Simulation summary

GGA-PBEsol predicts that Pd7Ge [Fm-3m] has a formation energy of -0.22 eV/atom.
MACE-MPA-0 (machine-learned potential) predicts that Lu₃Al₇ [No. 65] has a formation energy of -0.28 eV/atom.
LDA gives MgCuO2 [I4mm] a formation energy of -1.60 eV/atom.
r²SCAN predicts that Mn₆ZnSn [No. 187] (remark: not the ground state; doubtful: it includes the strain energy of another functional's geometry) has a formation energy of 0.35 eV/atom.
rev-vdW-DF2 gives As₂SSe₂ [No. 166] a formation energy of -0.17 eV/atom.
GGA-PBEsol predicts that MgGeBi₂ [No. 123] has a formation energy of 0.06 eV/atom.
LAK predicts that TiPdNiGa [No. 216] has a formation energy of -0.48 eV/atom.
r²SCAN gives HfAuAg [No. 107] a formation energy of -0.32 eV/atom.
SCAN predicts that Pt5SnSb [P4/mmm] (remark: doubtful: it includes the strain energy of another functional's geometry) has a formation energy of -0.34 eV/atom.
LDA gives Al₃S₂ [No. 166] a formation energy of -0.54 eV/atom.
RPA@r2SCAN predicts that Ir₃RhAl₄ [No. 10] has a formation energy of -0.82 eV/atom.
GGA-PBEsol predicts that RuIn2 [P4/mmm] has a formation energy of -0.07 eV/atom.
PET-MAD-S 1.6+D3(BJ) (machine-learned potential) gives AgCu₂PSe₄ [No. 121] a formation energy of -0.18 eV/atom.
HSE predicts that Na2ScH5 [P4/mmm] has a formation energy of -0.19 eV/atom.
SevenNet-0 (machine-learned potential) gives Pd₆Te₅S [No. 155] (remark: doubtful: it relaxed to a cell whose proportions differ from the given one's by over 8%) a formation energy of -0.34 eV/atom.
GAM predicts that CoNi6Sb [P4/mmm] (remark: doubtful: it includes the strain energy of another functional's geometry) has a formation energy of -0.13 eV/atom.
LDA gives Mo₂Se₃Te [No. 160] (remark: doubtful: it includes the strain energy of another functional's geometry) a formation energy of -0.52 eV/atom.
HSE gives ZrMnCoSn [No. 216] a formation energy of 0.15 eV/atom.
GGA-PBEsol gives Na₂TiFCl₄ [No. 123] a formation energy of -1.99 eV/atom.
SCAN gives CaHgGe [No. 129] (remark: doubtful: it includes the strain energy of another functional's geometry) a formation energy of -0.46 eV/atom.
r²SCAN predicts that Cd₃PbS₄ [No. 221] has a formation energy of -0.64 eV/atom.
r²SCAN predicts that IrGe [No. 62] has a formation energy of -0.35 eV/atom. As measured, it has a formation enthalpy of -66.2 kJ/mol (by direct synthesis calorimetry).
rev-vdW-DF2 predicts that CaGeCl₄ [No. 12] has a formation energy of -1.75 eV/atom.
N12 gives CoSnF₆ [No. 148] (remark: doubtful: the run may have ended in a false, metastable or unconverged electronic or spin state) a formation energy of -2.27 eV/atom.
LDA predicts that Rh₂Co [No. 12] (remark: doubtful: it includes the strain energy of another functional's geometry) has a formation energy of 0.10 eV/atom.
MACE-MPA-0 (machine-learned potential) gives Pb₂SnNb₃O₉ [No. 65] a formation energy of -2.04 eV/atom.
GGA-PBEsol predicts that BaHfNb₂O₈ [No. 164] has a formation energy of -3.03 eV/atom.
GGA-PBEsol predicts that MgHg₂Zn₂Te₅ [No. 160] has a formation energy of -0.35 eV/atom.
r²SCAN predicts that Ba2Zr2N5 [P4/mmm] has a formation energy of -0.99 eV/atom.
mBEEF predicts that Sr3HfFeRuO9 [P3m1] (remark: doubtful: it includes the strain energy of another functional's geometry) has a formation energy of -2.63 eV/atom.
TM predicts that ScIn₃S₆ [No. 148] (remark: doubtful: it includes the strain energy of another functional's geometry) has a formation energy of -1.00 eV/atom.
PET-MAD-S 1.6+D3(BJ) (machine-learned potential) gives MgBi₂Te₄ [No. 166] a formation energy of -0.50 eV/atom.